DFT results

When Ba2HFI2 (#115) ([110] axis strained uniaxially by +1.6%) is calculated with r²SCAN, the average volume per atom is 29 Å3/atom. We ran HSE06 on KLaSe2 (P63/mmc) and found that its electron effective mass m* is 0.61 m_0. When Ta2VSi2Ge (#65) is calculated with LDA, the electronic DOS in a window of about ±0.2 eV centered on the Fermi energy is 0.548 states/eV per atom. We ran PBEsol on NbMoAg2Al4 (#115) (using the NbMoCu2Al4 cell parameters) and found that its room-temperature resistivity is 39 μΩ·cm. We ran LDA on rhombohedral graphite (carbon) (#166) ([11-20] axis strained uniaxially by +2%) and found that its average volume per atom is 9 Å3/atom. Measurements on unstrained C (R-3m) find a volume of 8.74 Å³/atom (diffraction). When In4Al3N6As (#160) is calculated with HSE06, the electronic DOS in a window of about ±0.4 eV centered on the Fermi energy is 0.037 states/eV per atom. We ran HSEsol on NiPt2Cu2Ga (P2/m) and found that its calculated energy gap is 0.0 eV. We ran r2SCAN+rVV10 on IrO2 (Pa-3) and found that its average volume per atom is 10 Å3/atom. Experimentally, IrO2 (P42/mnm) has a volume of 10.68 Å³/atom (diffraction). We ran PBEsol+D3(BJ) on CaZn3Se4 (#160) and found that its calculated direct gap Eg,dir is 1.168 eV. We ran HSE06 on VCo3Al2 (#123) (using the VCo3Ga2 cell parameters) and found that its lowest zone-center optical phonon frequency (negative if imaginary) is 124.3 cm⁻¹. When Mg3ZnSe2Te2 (#38) is calculated with PBEsol, the G_Hill is 14.95 GPa, the polycrystalline Young's modulus (Hill) is 40.29 GPa, the Poisson's ratio νH in the Hill approximation is 0.348, the longitudinal wave speed cL in a polycrystal is 3.987 km/s and the shear sound speed (polycrystalline) is 1.926 km/s. We ran LDA on delafossite silver aluminum oxide (#166) (remark: without LO-TO splitting) and found that its highest Γ-point phonon frequency is 718 cm⁻¹. Measurements on it find a highest zone-centre phonon of 711 cm⁻¹ (3-layer polytype, powder, Raman).